crystal & symmetry & system & theory & remark & result & experimental value \\
\hline
LiSrCaMg₂ScN₄ & P2₁/m, #11 & - & r²SCAN & - & V/N 13.8 Å^3/atom & - \\
Li4CaMg2Si2N6 & C2/m & - & an estimate of Ce³⁺'s light (PBEsol ΔSCF and a learned potential's force constants, scaled to measurement) & - & estimated Ce³⁺ 5d→4f emission energy 1.61 eV & - \\
Zn₂VReO₈ & C2, #5 & - & r²SCAN & - & volumetric mass density 3.40 g/cc; energy relative to competing phases 103 meV atom⁻¹; atomization energy per atom 5.02 eV/atom & - \\
SiC & P63/mmc & - & r²SCAN & - & V/N 10.5 Å^3/atom & SiC (R3m): volume = 10.36 Å³/atom (diffraction) \\
Ta₂TcB₂(201) & P4/mbm, #127 & - & RPBE & on (201), next to B, Ta and Tc, at a higher saddle than the lowest, with the bond at 1.67 Å & RPBE transition-state energy for N₂ dissociation 0.72 eV & - \\
NaBiTiO4 & Pca21 & - & r²SCAN+rVV10 & or more & electron effective mass in the heaviest direction 50 m_e; highest hole effective mass in any crystal direction 50 m_e & - \\
aluminum antimonate & I4₁md, #109 & start: r²SCAN & G0W0 from r²SCAN & - & lowest direct r2SCAN+G0W0 bandgap 4.35 eV; G₀W₀/r²SCAN gap difference Eg(direct) − Eg(fundamental) 0.00 eV & - \\
TiMoN₂ & Pmmn, #59 & - & r²SCAN & - & net magnetic moment μ 0.00 μ_B/atom & - \\
Bi₃FeO₇ & P2₁, #4 & - & r²SCAN+U+rVV10 & - & shear modulus 52 GPa; elastic modulus (E) 134 GPa & - \\
Ag₁₆InB₁₅O₃₂ & P1, #1 & - & r²SCANh & - & net magnetic moment μ 0.00 μ_B/atom & - \\
Ra₂InPaO₆ & P4/mmm, #123 & - & r²SCAN & - & bulk modulus B0 129 GPa & - \\
CuAsTe(201) & Pnma, #62 & - & r²SCAN & - & surface energy 0.43 J/m² & - \\
Hf8N & P-3m1 & (20-21) surface & r²SCAN & - & surface energy 2.14 J/m² & - \\
NiCu₈Ge₃(10-12) & P6₃, #173 & no spin & r²SCAN & - & surface energy 1.29 J/m² & - \\
double perovskite Sr₂ScNbO₆ & P2₁/c, #14 & - & r²SCAN & - & volumetric mass density 5.19 g/cc; energy relative to competing phases -64 meV atom⁻¹; atomization energy per atom 6.53 eV/atom & - \\
ScRhO₃ & Ibca, #73 & - & r²SCAN & - & bulk modulus B0 199 GPa & - \\
Ti2WNi & Fm-3m & (221) surface, no spin & PBEsol & - & surface energy 2.74 J/m² & - \\
GaTi36O18 & P3m1 & - & LDA & - & bulk modulus B0 204 GPa & - \\
Ag₃₁SbO₁₆N₁₆S₈ & P1, #1 & - & r²SCANh & - & theoretical band-gap energy 1.26 eV & - \\
Ca₄TlN & Cmcm, #63 & - & r²SCAN+rVV10 & - & V/N 26.2 Å^3/atom & - \\
CoAlF6 & Fm-3m & (211) surface & r²SCAN & may be polar & surface energy 1.83 J/m² & - \\
K2VSbSe2S3 & Pm & - & an optimally tuned hybrid with spin-orbit coupling & - & theoretical band-gap energy 3.04 eV & - \\
KIn(SH)₃ & R-3, #148 & - & r²SCAN+rVV10 & - & bulk modulus B0 12 GPa & - \\
Ni₂₆Pt₅AuGe₂₉Si₂B(011) & Pm, #6 & - & PET-MAD & - & adsorption energy of intact H₂O from a machine-learned potential, with geometries optimized by the same potential -0.39 eV & - \\